AlC$_4$Hf$_2$Ti (#47), +1% uniaxial strain along [100], other dimensions held by DFT (PBE) => density of electronic states g(E) within roughly 0.2 eV on either side of the Fermi level 0.334 states/eV per atom
B2 WMo (Pm-3m), started as P4/mmm by r2SCAN meta-GGA => density of electronic states g(E) within roughly 0.2 eV on either side of the Fermi level 0.475 states/eV per atom, ΔE relative to the CsCl-type structure 3.20 meV/atom
ReMo2WS8, two-dimensional structure by RPBE => density of electronic states g(E) within roughly 0.2 eV on either side of the Fermi level 0.369 states/eV per atom
FeH$_4$Ni (#65) by DFT (PBE) => density of electronic states g(E) within roughly 0.2 eV on either side of the Fermi level 0.573 states/eV per atom, spin polarization near the Fermi level -72.05 %, maximum site-projected spin moment 1.944 μ_B
Co$_3$Pt$_2$W$_5$ (#123), on the lattice of Fe5Co3Pt2 by rev-vdW-DF2 => density of electronic states g(E) within roughly 0.2 eV on either side of the Fermi level 1.127 states/eV per atom
MnAl (manganese aluminum) (#221), on the lattice of MnRh by LAK => density of electronic states g(E) within roughly 0.2 eV on either side of the Fermi level 0.463 states/eV per atom, average band velocity magnitude at E$_F$ 5.613 10⁵ m/s, spin polarization near the Fermi level -51.14 %, maximum site-projected spin moment 3.590 μ_B [lab value: unstrained MnAl (τ, P4/mmm): ordered moment = 1.94 μB (for Mn)]
hexagonal close-packed rhenium, -0.75% biaxial strain in the (0001) plane by DFT-LDA => density of electronic states g(E) within roughly 0.2 eV on either side of the Fermi level 0.745 states/eV per atom, energy relative to the unstrained structure 4.473 meV/atom, average in-plane stress (σ$_{xx}$ + σ$_{yy}$)/2 (tensile > 0) -6.370 GPa
B2 iron monoaluminide, +2.4% biaxial strain in the (001) plane by DFT (PBE) => density of electronic states g(E) within roughly 0.2 eV on either side of the Fermi level 1.159 states/eV per atom, average band velocity magnitude at E$_F$ 2.879 10⁵ m/s, spin polarization near the Fermi level -76.89 %, maximum site-projected spin moment 0.769 μ_B, energy relative to the unstrained structure 10.19 meV/atom, average in-plane stress (σ$_{xx}$ + σ$_{yy}$)/2 (tensile > 0) 5.289 GPa [lab value: unstrained FeAl (Pm-3m): ordered moment = 0 μB (for Fe)]